Computed values

[SCAN] LuY (P-6m2, No. 187): DOS within ~0.2 eV of EF = 1.683 states/eV per atom, mean Fermi speed = 3.007 10⁵ m/s
[PET-OMat-S (machine-learned potential)] Cd3S2Se (I-4m2, No. 119): mean atomic volume = 27 Å³/atom
[EAM (force field)] Fe3Co2Ni (P4/mmm, No. 123): G_Hill = 58.99 GPa, Hill Young's modulus EH = 158.2 GPa, C11 = 191.3 GPa, C12 = 153.5 GPa, C13 = 153.7 GPa, C33 = 191.7 GPa
[GLLB-SC] GeSi2O6 (C2/c, No. 15), constrained to the SnSi2O6 lattice (remark: doubtful): orientationally averaged effective hole mass (harmonic average) = 4.035 m_e
[rev-vdW-DF2] Cr2AsBr2I (Pmm2): density = 5.145 g cm⁻³, mean nearest-neighbour distance = 2.534 Å, cell parameter a = 3.707 Å, lattice constant b = 5.444 Å, c lattice constant = 7.447 Å, average As-site bond length (2 nearest neighbors) = 2.452 Å
[LDA] wurtzite gallium phosphide: computed band-gap energy = 1.3 eV; vs measured: GaP (P63mc): band gap 2.19 eV (nanostructure, film, 10 K, photoluminescence excitation)
[PBE] ordered Sc0.5Ga0.5N (R-3m, No. 166), ε_biax = -0.5% in the (0001) plane: mean atomic volume = 11 Å³/atom
[PBE] HfFeGe2 (Immm): E_form = -0.4 eV atom⁻¹
[PBE] YAl3O6 (C2/m, No. 12), +1.5% equibiaxial strain in (001), other strain components zero: computed band-gap energy = 4.2 eV
[SevenNet-l3i5 (machine-learned potential)] CrTiCN (R3m), -1% biaxial strain in the (0001) plane: E_strained − E_unstrained = 2.943 meV atom⁻¹, half-trace of the in-plane stress tensor (compression negative) = -5.057 GPa
[PBE] TiMo3Se4Te4, sheet, on the lattice of Hf3TiSe4Te4: mean nearest-neighbour distance = 2.627 Å, geometric thickness (center to center of the outermost atoms) = 3.515 Å, average Mo-site bond length (6 nearest neighbors) = 2.740 Å
[LDA] TiNiSi2 (P4/mmm, No. 123), +3% equibiaxial strain in (001), other strain components zero: DOS within ~0.2 eV of EF = 0.487 states/eV per atom, E_strained − E_unstrained = 26.13 meV atom⁻¹, half-trace of the in-plane stress tensor (compression negative) = 10.64 GPa
[PET-MAD-S 1.6+D3(BJ) (machine-learned potential)] AuScCl4 (C2/m, No. 12): lowest q = 0 optical phonon frequency ν_opt (minus sign if imaginary) = -113.1 cm⁻¹
[AM05] Li2TaNbO6 (R3): computed band-gap energy = 3.5 eV
[GFN1-xTB (tight binding)] Cu (Fm-3m), +3% uniaxial strain along [111]: E_strained − E_unstrained = 1.666 meV atom⁻¹, uniaxial stress (tension positive) = 1.560 GPa
[r²SCAN] CuGaSiO4 (I212121), at 3 GPa: mean atomic volume = 11 Å³/atom